DFT results

Rb4Sr4BiV3O16 [P-1]; HSE06 hybrid DFT; theoretical band gap 3.7 eV
Co3Ir7 [C2/m, #12]; r2SCAN meta-GGA; theoretical band gap 0.0 eV
chalcopyrite As2CdSi; HSE06 with spin-orbit coupling; theoretical band gap 1.4 eV [experimental value: band gap = 1.55 eV (chalcopyrite, at Γ)]
Bi4NiRh [P2/m, #10]; r2SCAN+rVV10; theoretical band gap 0.0 eV
CdMn2PtTe40Zn36 [P1, #1]; r2SCAN meta-GGA; theoretical band gap 0.3 eV
MgO6Ta2 [P321, #150]; r2SCAN meta-GGA; theoretical band gap 4.1 eV [experimental value: MgO6Ta2 (P42/mnm): band gap = 4.28 eV (absorption edge in optical transmission)]
Ba2Na2O6 [P2_1/c, #14]; HSE06 hybrid DFT; theoretical band gap 4.8 eV
Ru2SnTa2Te [I-42d, #122]; DD-r2SCANH with spin-orbit coupling; theoretical band gap 1.1 eV
AgAsIn2Se2 [I-4m2, #119]; HSE06 hybrid DFT; theoretical band gap 0.5 eV
Ge12O48PbSi11 [P1, #1]; r2SCAN meta-GGA; theoretical band gap 3.2 eV
GePdS [Pca2_1, #29]; HSE06 hybrid DFT; theoretical band gap 0.5 eV
In2Ni3Sn [P6/mmm, #191]; r2SCAN meta-GGA; theoretical band gap 0.0 eV
AsCu3MoSe3 [Cmc2_1, #36]; HSE06 hybrid DFT; theoretical band gap 1.3 eV
Br4K2Sr [Pbam, #55]; r2SCAN meta-GGA; theoretical band gap 5.0 eV
HIn2NRb6S5 [P1, #1]; HSE06 hybrid DFT; theoretical band gap 3.1 eV
Be4Mg3Te7 [P2_1, #4]; r2SCAN+rVV10; theoretical band gap 2.8 eV